Simulation summary

r2SCAN meta-GGA run on PTeO3F3 (space group Cc, No. 9) finished: formation energy = -2.14 eV per atom
r2SCAN meta-GGA run on Cs3SbF6 (space group R3, No. 146) finished: net magnetic moment = 0.00 μB per atom
r2SCAN+U run on BaNi2(PO4)2 (space group R-3, No. 148) finished: largest atomic moment = 1.72 μB, magnetisation = 0.00 T, lead of parallel spins over the best other order = -6 meV per magnetic atom [experimental value: ordered moment 2 μB (for Ni, 4.2 K, neutron diffraction)]
HSE06 hybrid DFT run on LiGaSi (space group F-43m) finished: computed least direct gap = 1.81 eV
r2SCAN meta-GGA run on NaSc2O3(OH) (space group P21/m, No. 11) finished: formation energy = -2.94 eV per atom
DFT (PBE) run on Pt3Cu3Al2 (space group Pn-3m, No. 224) finished: volume = 13.8 Å³ per atom
PBEsol+DMFT at 600 K, paramagnetic run on BeMnO2 (space group Pna21, No. 33), double counting: following, kelvin: 600 finished: gap of the paramagnet by DMFT = 4.3 eV, paramagnet's largest lasting local moment along one axis by DMFT = 4.8 μB, largest instantaneous local moment along one axis by DMFT = 4.83 μB
diffusion Monte Carlo on cohesion (with LDA's fixed nodes) run on AlPNCl5 (space group P-1, No. 2) finished: cohesive energy by diffusion Monte Carlo = 3.52 eV per atom
r2SCAN with independent particles and HSE06's gap run on LuGaO3 (space group P63/mmc), gap: HSE06, wavelength: 589, thickness: 500 finished: electronic permittivity by independent particles = 3.71
r2SCAN+rVV10 run on KC2N3 (space group P-62m, No. 189) finished: density = 2.27 g/cm³, energy above competing phases = 8 meV/atom, cohesive energy = 5.40 eV/atom
r2SCAN+U run on AuCrO2 (space group R-3m, No. 166) finished: net magnetic moment = 0.00 μB per atom
DFT (PBE) run on MgIn2Se4 (space group R-3m, No. 166) finished: density = 4.53 g/cm³, energy above competing phases = -13 meV/atom, cohesive energy = 3.13 eV/atom
r2SCAN meta-GGA run on NiFe2VO6 (space group P21) finished: net magnetic moment = 0.00 μB per atom
DFT (PBE) run on Sn3Se4 (space group I-43d, No. 220) finished: computed band gap = 0.00 eV
HSE06 hybrid DFT run on CsTl4F5 (space group I-4, No. 82) finished: computed least direct gap = 4.34 eV, density = 6.95 g/cm³, energy above competing phases = 23 meV/atom
the learned potential PET-MAD, at its own relaxed structure and not DFT's run on Ca3Ge2Si2 (space group P-4m2, No. 115) finished: volume by a learned potential = 22.79 Å³ per atom, formation energy by a learned potential = -0.593 eV per atom, energy above rivals by a learned potential = 25 meV per atom
r2SCAN meta-GGA run on K6BiSb (space group Fm-3m, No. 225) finished: computed band gap = 0.00 eV
r2SCAN meta-GGA run on FeRhAs4 (space group P2/m, No. 10) finished: lead of parallel spins with both orders on one structure = -20.5 meV per magnetic atom, change of the lead of parallel spins for each 1% more volume = -4.11 meV per magnetic atom, size of the moments with parallel spins over that in the opposed order = 0.93, excess volume of parallel spins over the opposed order = -0.50 %
r2SCAN+U run on Li10Fe9O19 (space group C2/m, No. 12) finished: density = 4.30 g/cm³, energy above competing phases = 9 meV/atom
r2SCAN meta-GGA run on LaRh2Te2 (space group I4/mmm, No. 139) finished: net magnetic moment = 0.00 μB per atom
DD-r2SCANH run on Mg2P2O7·2H2O (space group Imm2, No. 44) finished: computed band gap = 10.11 eV
r2SCAN meta-GGA run on Y12Pd2Cd3 (space group I4/mmm, No. 139) finished: formation energy = -0.34 eV per atom
HSE06 hybrid DFT run on Li7N2I (space group Fd-3m, No. 227) finished: computed least direct gap = 3.01 eV
r2SCAN+rVV10 run on SrGeP2 (space group Pna21, No. 33) finished: net magnetic moment = 0.00 μB per atom